Calculated properties

GGA-PBEsol run on Al2 C4 Ti3 W3 (space group No. 164), Hf dopant on a W site (3-fold site), 11.1% Hf doping finished: DOS within ~0.4 eV of EF = 0.386 states/eV per atom
HSE06@PBE run on Hf1 O8 Si2 Sn1 (space group No. 35), neutral O monovacancy (site 3 of 4), 24-atom supercell finished: calculated largest spacing between adjacent energy levels near the Fermi level = 3.404 eV, calculated HOMO-LUMO energy gap ΔEHL = 3.404 eV
GGA-PBE run on Al1 Ga5 N6 (space group No. 8), neutral Ga monovacancy (site 4 of 5), 36-atom supercell finished: total spin moment ms of the cell = 3 μ_B, max. atomic spin moment ms = 0.238 μ_B
LDA run on anatase-type ZrO2 (space group I41/amd) finished: volume = 13.7 A^3/atom; vs experimental value: ZrO2 (P21/c): volume = 11.73 Å³/atom (298 K, diffraction)
WC run on InGa2Al2As2P3 (space group Cm) (remark: doubtful: it includes the strain energy of another functional's geometry) finished: heat of formation = -0.40 eV/atom
GGA-PBE run on C3 Nb2 Ta1(001) surface (space group No. 139), d_slab = 20.0 Å finished: DOS within ~0.2 eV of EF = 0.316 states/eV per atom
GGA-PBE run on Au3 Pt5 (space group No. 139), neutral Au monovacancy (next to 4 Au and 8 Pt), Au-rich case, periodic cell with 32 atoms finished: defect formation enthalpy ΔHf = 0.58 eV
PET-OMat-S (machine-learned potential) run on Co4 Fe1 Ni3 (space group No. 115), neutral Ni on the Fe site, 32-atom supercell, referenced to the pure elements finished: defect formation enthalpy ΔHf = 0.21 eV
HSE06@PBE run on Ga1 In1 N2 (space group No. 26) finished: calculated E_gap = 1.55 eV; vs experimental value: In0.5Ga0.5N (alloy, wurtzite, P63mc): band gap = 1.75 eV (film, 295 K, optical absorption)
GGA-PBEsol run on Ca4 In2 N1 (space group No. 141), Se dopant on a N site, 1-in-4 replacement finished: DOS within ~0.4 eV of EF = 0.300 states/eV per atom
LDA run on Ge2 S1 Se1 (space group No. 11), sheet, 1 layer thick (remark: doubtful: it includes the strain energy of another functional's geometry) finished: heat of formation = -0.13 eV/atom
GGA-PBEsol run on Hf3TiN2 (space group Amm2), (010) surface, 7.5 Å film finished: calculated E_gap = 0.00 eV
PBE+D3(BJ) run on Pt1 Se1 Te1 (space group No. 156), neutral Te monovacancy, 27-atom supercell, referenced to the pure elements finished: defect formation enthalpy ΔHf = 2.54 eV
HSE06@PBE run on C2 Si1 Zr1 (space group No. 156), Hf dopant on a Zr site (site 1 of 2), 1-in-8 replacement finished: calculated largest spacing between adjacent energy levels near the Fermi level = 1.426 eV, calculated HOMO-LUMO energy gap ΔEHL = 1.426 eV
r2SCAN+D3(BJ) run on SeS2 (space group C2) (remark: doubtful: it includes the strain energy of another functional's geometry) finished: mixing energy relative to Se and S in the P3121 structure = 26.26 meV/atom
r²SCAN run on fluorite-type cobalt disilicide(111) surface (space group No. 225), d_slab = 9.2 Å finished: work function Φ = 5.35 eV; vs experimental value: CoSi2 (Fm-3m): work function = 4.4 eV